First-principles data

Experiment gives C3H5AuClN (P21/m) a = 4.463, b = 6.301, c = 10.063 Å (single crystal, 203 K, single-crystal X-ray diffraction, on the paper's own axes). At the r2SCAN+D3(BJ) level, C3H5AuClN (P21/m, no. 11) (pressure: 1 GPa) shows a lattice parameter a of 4.167 Å, a b lattice parameter of 6.035 Å, a unit cell dimension c of 9.875 Å, a mass per unit volume of 3.867 g/cm^3, a mean nearest-neighbor separation of 1.284 Å and a min. H–1NN distance of 1.087 Å.
At the HSE06 level, Bi1 La1 O4 (C2/c, no. 15) shows a lattice parameter a of 7.427 Å, a b lattice parameter of 11.58 Å, a unit cell dimension c of 5.310 Å, a mass per unit volume of 7.747 g/cm^3, a mean nearest-neighbor separation of 2.100 Å and a conventional unit-cell parameter β of 129.3 °.
In experiments on Sr2MoO4 (I4/mmm), a = 3.918, c = 12.854 Å (powder X-ray diffraction). At the r2SCAN level, layered perovskite Sr2MoO4 shows a lattice parameter a of 3.898 Å, a unit cell dimension c of 12.96 Å, a mass per unit volume of 5.652 g/cm^3, a mean nearest-neighbor separation of 2.135 Å, a min. Mo–1NN distance of 1.949 Å and a longest Mo–neighbour distance in the first coordination sphere of 2.114 Å.
At the PBEsol level, Co5 Ge2 Ni2 Si2 (P3m1, no. 156) (ε_[11-20] = +1%, uniaxial) shows a lattice parameter a of 3.841 Å, a unit cell dimension c of 9.708 Å, a mass per unit volume of 8.150 g/cm^3, a mean nearest-neighbor separation of 2.306 Å, a min. Si–1NN distance of 2.230 Å and a longest Si–neighbour distance in the first coordination sphere of 2.637 Å.
According to r2SCAN, Ta2WSiC4 (P3m1) has a lattice parameter a of 3.254 Å, a unit cell dimension c of 11.24 Å, a mass per unit volume of 10.02 g/cm^3, a mean nearest-neighbor separation of 1.979 Å, a min. Si–1NN distance of 1.905 Å and a longest Si–neighbour distance in the first coordination sphere of 1.961 Å.
At the HSE06 level, Mg1 Na4 Se8 Si2 Zn1 (Amm2, no. 38) shows a lattice parameter a of 7.969 Å, a b lattice parameter of 7.967 Å, a unit cell dimension c of 13.55 Å, a mass per unit volume of 3.358 g/cm^3, a mean nearest-neighbor separation of 2.449 Å and a min. Mg–1NN distance of 2.597 Å.
At the r2SCAN+D3(BJ) level, Re1 S2 Te2 W1 (Cm, no. 8) (pressure: 4 GPa) shows a lattice parameter a of 26.24 Å, a b lattice parameter of 3.227 Å, a unit cell dimension c of 5.819 Å, a mass per unit volume of 9.495 g/cm^3, a mean nearest-neighbor separation of 2.481 Å and a min. Te–1NN distance of 2.630 Å.
At the PBEsol level, Au2 Ni1 (C2/m, no. 12) (pressure: 8 GPa) shows a lattice parameter a of 9.258 Å, a b lattice parameter of 2.797 Å, a unit cell dimension c of 7.168 Å, a mass per unit volume of 17.61 g/cm^3, a mean nearest-neighbor separation of 2.528 Å and a min. Ni–1NN distance of 2.407 Å.
At the r2SCAN level, As2 Ga2 In1 N1 (P3m1, no. 156) shows a lattice parameter a of 3.847 Å, a unit cell dimension c of 19.26 Å, a mass per unit volume of 5.626 g/cm^3 and a mean nearest-neighbor separation of 2.278 Å.
At the PBEsol level, Sr2ZnPAs (Cmc21) shows a lattice parameter a of 4.221 Å, a b lattice parameter of 16.00 Å, a unit cell dimension c of 7.542 Å, a mass per unit volume of 4.520 g/cm^3 and a mean nearest-neighbor separation of 2.703 Å.
As measured, MnTe (P63/mmc) has a = 4.116, c = 6.661 Å (polycrystal, 4 K, neutron powder diffraction). As measured, MnTe (hexagonal, P63/mmc) has a density of 6 g/cm³ (298 K). At the PBEsol level, manganese telluride (MnTe) (P63/mmc, no. 194) (remark: not the ground state) shows a lattice parameter a of 4.118 Å, a unit cell dimension c of 5.675 Å, a mass per unit volume of 7.274 g/cm^3 and a mean nearest-neighbor separation of 2.769 Å.
According to PBEsol, TaCo6Cu (P4/mmm) has a lattice parameter a of 3.579 Å, a unit cell dimension c of 7.065 Å, a mass per unit volume of 10.98 g/cm^3, a mean nearest-neighbor separation of 2.476 Å, a min. Ta–1NN distance of 2.531 Å and a longest Ta–neighbour distance in the first coordination sphere of 2.572 Å.